Computed values

r²SCAN run on CaB2C6 (Amm2) finished: bulk modulus B_0 = 139 GPa
HSE06 run on Ba(SH)2 (P-3m1) finished: calculated E_g = 4.23 eV
the RPA on the volume (on r2SCAN's orbitals) run on monoclinic ZnWO4 finished: RPA atomic volume = 11.03 Å³/atom; vs measured: volume = 11.07 Å³/atom (293 K, diffraction)
r²SCAN run on TiGe(210) surface (Pnma) finished: electron work function = 4.35 eV
r2SCAN+U+rVV10 run on LiV(HPO4)2 (P21212) (remark: the magnetic order is undecided) finished: maximum magnetic moment on an individual atom = 1.55 Bohr magnetons, net magnetization = 0.17 T, energy advantage of parallel spin alignment over the best alternative arrangement = 0.0 meV per magnetic atom
HSE06 run on Mg2ZnSe2S (Cmc2_1) finished: calculated smallest direct band-gap energy E_g,dir = 3.54 eV
r²SCAN run on Co5Ir3 (C2/c) finished: calculated E_g = 0.00 eV
r²SCAN run on MnGa4 (Im-3m) finished: E_f = -0.14 eV/atom